Computed values

| Formula | Space group | Case | Theory | Remark | Result | observed |
|---|---|---|---|---|---|---|
| WSSe | P-3m1 | +4.5% shear strain between [1-100] and [11-20] | PBE0@PBE | - | computed band gap 1.80 eV | WSSe (P3m1): optical gap = 1.84 eV (film, 1 layer, photoluminescence band centre) |
| Al₄AsP₃ | P-43m, #215 | under biaxial strain of +1.5% in the (111) plane | PBE | - | volume 22.0 Å³ per atom | - |
| Se | C2/m, #12 | - | r2SCAN | - | volume 22.9 Å³ per atom | Se (P21/c): volume = 30.13 Å³/atom (diffraction) |
| FeVO₃ | R3c, #161 | under biaxial strain of +3% in the (0001) plane | r2SCAN | - | strain normal to the (0001) plane -3.034 % | - |
| AgAuO | P4/mmm, #123 | under 2.5 GPa pressure | r2SCAN | - | density of states within about 0.2 eV of the Fermi level 0.220 states/eV per atom; mean Fermi velocity 7.673 10⁵ m/s | - |
| In2SeS | R3m | - | r2SCAN+D3(BJ) | - | hole mass (harmonic mean over directions) 0.284 m_e | - |
| Sr₂ZrTiO₆ | I4/m, #87 | under biaxial strain of +1.5% in the (110) plane | optB88-vdW | - | computed band gap 2.56 eV | - |
| CaAl₂ | P6/mmm, #191 | initial symmetry P-3m1 | vdW-DF-cx | doubtful | mean Fermi velocity 7.745 10⁵ m/s | - |
| ScBiAl₂O₆ | R3, #146 | -1.6% [1-100] uniaxial strain | PBE | - | electron effective mass 0.64 electron masses | - |
| Ga4SeS3 | P3m1 | +2.4% biaxial strain in the (0001) plane | PET-OMAD-S+D3(BJ) (machine-learned potential) | - | energy relative to the unstrained cell 9.868 meV/atom; mean in-plane stress, positive in tension 2.983 GPa | - |
| Hf₃TiW₈ | R3m, #160 | +0.8% [0001] uniaxial strain | PBE | - | density of states within about 0.4 eV of the Fermi level 0.476 states/eV per atom; energy relative to the unstrained cell 0.915 meV/atom; uniaxial stress, positive in tension 2.164 GPa | - |
| CsRb₅Au₂Ge₈ | Pmm2, #25 | (001)-plane biaxial strain: -2.4%, cell clamped out of plane | PBEsol | - | mean distance to the nearest neighbour 2.861 Å; shortest distance from Cs to its first shell of neighbours 3.481 Å; longest distance from Cs to its first shell of neighbours 3.926 Å | - |